Simulation summary

ScNi2Ga (space group Fm-3m) was studied in DFT (r2SCAN), where its calculated band-gap energy equals 0.00 eV.
Nb2Mo2O11 (space group C2/m, monoclinic) was studied in DFT (r2SCAN), where its calculated band-gap energy equals 2.60 eV.
Cs2TlF5 (space group P4/mmm, tetragonal) was studied in hybrid DFT (HSE06), where its calculated band-gap energy equals 5.13 eV.
stibnite-type Bi2S3 was studied in DD-RSH-CAM with spin-orbit coupling, where its calculated band-gap energy equals 1.49 eV. When Bi2S3 (Pnma) is measured, the band gap is 1.3 eV (orthorhombic).
Within DFT (r2SCAN), NaOH (space group Pbcm, orthorhombic) is found to have a calculated band-gap energy of 4.33 eV.
RuTcI6 (space group P-31m, trigonal) was studied in r²SCAN+rVV10, where its calculated band-gap energy equals 0.40 eV.
Within DFT (r2SCAN), LiTaSe2 (space group R3m, rhombohedral) is found to have a calculated band-gap energy of 0.83 eV.
Within DFT (r2SCAN), YBiThO6 (space group Imm2) is found to have a calculated band-gap energy of 0.48 eV.
MoIBr3 (space group P-1, triclinic) was studied in r²SCAN+rVV10, where its calculated band-gap energy equals 1.22 eV.
RbSc(SO4)2 (space group P-3c1, trigonal) was studied in an optimally tuned hybrid with spin-orbit coupling, where its calculated band-gap energy equals 9.50 eV.
NaBiAl2O6 (space group R3) was studied in DFT (r2SCAN), where its calculated band-gap energy equals 2.03 eV.
TlInI2 (space group Amm2, orthorhombic) was studied in hybrid DFT (HSE06), where its calculated band-gap energy equals 1.97 eV.